Crystal & Space group & Case & measured & Method & Result \\
\hline
3R-NbS2 & R3m & - & bulk modulus 57 GPa (3-layer polytype, powder X-ray diffraction in a diamond anvil cell to 14 GPa) & rVV10 & compression modulus 52 GPa \\
Mn6O & P-31m & - & - & PBEsol & electronic DOS in a window of about ±0.4 eV centered on the Fermi energy 1.154 states/eV per atom \\
RuOsN$_4$ & Pmn2$_1$ & 2:2 superlattice & - & HSEsol & theoretical energy gap 0.00 eV \\
Fe4Ni2AlGa & P-4m2 & 1 + 1 superlattice & - & PBEsol & magnetization M 1.17 μB per atom \\
BaLiCuO2 & Imma & 1 + 1 superlattice & - & HSE06 & theoretical energy gap 3.49 eV \\
AuNi$_3$ & C2/m & - & - & EAM (force field) & shear modulus (VRH average) 43.96 GPa; isotropic Young's modulus in the Voigt–Reuss–Hill (VRH) scheme 119.3 GPa; maximum zone-centre vibrational frequency of the computational cell 258.2 cm-1; Poisson's ratio (Hill) 0.357; longitudinal wave velocity of the polycrystalline aggregate 3.989 km s⁻¹; transverse acoustic velocity v$_T$ in polycrystalline form 1.880 km s⁻¹ \\
LaRh2Si2O & I4/mmm & - & - & optB88-vdW & electronic DOS in a window of about ±0.4 eV centered on the Fermi energy 0.425 states/eV per atom \\
CuNaClI & P3m1 & - & - & PBEsol & ΔE$_f$ -0.98 eV/atom \\